[GW (G₀W₀@PBE)] diamond (C), ε_biax = -0.5% in the (001) plane: calculated energy gap = 5.47 eV; vs observed: unstrained C (diamond, Fd-3m): band gap = 5.5 eV